* 9R-ZnS: Stillinger-Weber (force field) elastic stiffness c44 20.50 GPa, Poisson's ratio (Voigt–Reuss–Hill average) 0.372, longitudinal wave velocity of the polycrystalline aggregate 5.161 km/s, transverse acoustic velocity vT in polycrystalline form 2.328 km/s, Debye temperature (elastic) 289.2 K; vs expt.: ZnS (F-43m): Poisson's ratio = 0.32 (295 K, Voigt-Reuss-Hill average of measured elastic constants); ZnS (phase not stated): Debye temperature = 315 K (calorimetric, low-temperature limit); ZnS (sphalerite, F-43m): longitudinal speed of sound = 5.31 km/s, transverse speed of sound = 2.56 km/s (mean value for mineral)
* TaCo in Cmcm: OFR2 average DOS within approximately ±0.2 eV of the Fermi level 0.485 states/eV per atom, average Fermi velocity 2.848 10⁵ m/s
* Sn₃NbSe₇Te in P3m1, no. 156: PBEsol+DMFT largest paramagnetic-state d-shell local moment at long times 0.312 Bohr magnetons, maximum instantaneous local moment of a d shell 1.734 Bohr magnetons, effective mass enhancement 1.097
* CB₄Cl₆O in R3m, no. 160, at 1 gigapascals: r2SCAN+D3(BJ) (remark: doubtful) hole effective mass (harmonic mean over directions) 5.683 m₀
* Mo6SnPb in P4/mmm: GGA-PBEsol (remark: without LO-TO splitting) highest Γ-point phonon frequency 244 1/cm
* MnCr2Co3 in C2/m: MACE-MPA-0 (machine-learned potential) volume per atom 11 Å³/atom
* Ni₆FeMn in P4/mmm, no. 123, shear strain of +3.6% between the [110] and [001] directions: MACE-MPA-0 (machine-learned potential) E_strain 5.958 meV/atom, shear stress σs 4.694 GPa
* Rb3KCu2Sb2 in Pm, -2.4% uniaxial strain along [100]: PET-OMAD-S (machine-learned potential) volume per atom 34 Å³/atom
* Pd₄Pt₂NbZr in P4/mmm, no. 123: TM reflectance at 589 nm 61.77 %, refractive index at a wavelength of 589 nm 5.131, imaginary refractive index (589 nm) 4.011, refractive index at a wavelength of 193 nm 1.113, imaginary refractive index (193 nm) 2.013
* C₉H₉NO₂ in P1̄, no. 2, +1.2% equibiaxial strain in (001): HSE06+D3 calculated electronic band gap 4.1 eV
* MgPb₄S₃Se₂ in I4mm, no. 107: r²SCAN hole effective mass (harmonic mean over directions) 0.291 m₀
* Bi₄Ag₂Ba₃ in C2/m, no. 12: r²SCAN ΔHf -0.7 eV per atom
* CsGeO6Br in P312: r²SCAN (remark: doubtful: two programs disagree under PBEsol) ΔHf -0.7 eV per atom
* Nb2MoRu in Fm-3m: LDA volume per atom 15 Å³/atom
* MgCu₆Ge in Cmmm, no. 65, P4/mmm configuration: r²SCAN volume per atom 13 Å³/atom
* CTe₂ in P4₂/mnm, no. 136: HSE06+D3 (remark: doubtful) electron effective mass 0.74 m₀
* PdNbSi in Pnma, no. 62, +2% strain along [100], no Poisson relaxation: r2SCAN+D3(BJ)+SOC calculated electronic band gap 0.0 eV
* CoCuBi in F-43m: HSEsol magnetic moment 0.7 μ_B/atom
* Pt₄LaSi in Cmmm, no. 65: AM05 average DOS within approximately ±0.2 eV of the Fermi level 0.443 states/eV per atom
* BaV4O6 in P4/mmm: SCAN+rVV10 ΔHf -2.7 eV per atom
* In7Te in Fm-3m, +0.8% uniaxial strain along [111]: r²SCAN (remark: doubtful: the k-mesh, or the interpolation on it, may be too coarse) a-axis length 9.630 Å, density 6.926 g/cc, mean nearest-neighbour (NN) spacing 3.394 Å, min. Te–1NN distance 3.394 Å, longest Te bond length in the first coordination shell 3.416 Å, strain averaged over the two transverse directions -0.195 %
* TiCaH₅ in Imma, no. 74: HISS (remark: doubtful) calculated electronic band gap 2.2 eV
* HgNa₂GeS₄ in I4̄2m, no. 121: GW (G0W0@HSE06) calculated direct band gap 3.301 eV
* montroydite (HgO) in Pnma, -0.75% uniaxial strain along [100]: r2SCAN+rVV10 volume per atom 16 Å³/atom; vs expt.: unstrained HgO (Pnma): volume = 16.07 Å³/atom (diffraction)
* rock-salt GaTe in Fm-3m: r2SCAN+D4 average DOS within approximately ±0.2 eV of the Fermi level 0.375 states/eV per atom, average Fermi velocity 11.93 10⁵ m/s
* InAuS₂ in Pna2₁, no. 33: GGA-PBEsol (remark: doubtful) hole effective mass (harmonic mean over directions) 0.948 m₀
* Pt₂S₂SeTe in P1, no. 1, ordered, space group P1, 58% unlike pairs: r2SCAN+rVV10 calculated electronic band gap 0.0 eV
* Ni₇Pd₂Fe₂Mn in Pmm2, no. 25: GGA-PBEsol longest Pd bond length in the first coordination shell 2.586 Å
* W₂Ta₃ in I4/mmm, no. 139: rMS-RPBEl volume per atom 17 Å³/atom
* Hg₃MgS₂Se₂ in R3̄m, no. 166: r2SCAN+rVV10 calculated electronic band gap 0.0 eV
* Ga₂AlNAs₂ in Imm2, no. 44: MACE-MPA-0 (machine-learned potential) (remark: doubtful: it relaxed to a cell whose proportions differ from the given one's by over 8%) volume per atom 18 Å³/atom
* WZnO₄ in C2/c, no. 15: rev-vdW-DF2 ΔHf -2.0 eV per atom; vs expt.: WZnO4 (P2/c): formation enthalpy = -1235 kJ/mol (298 K)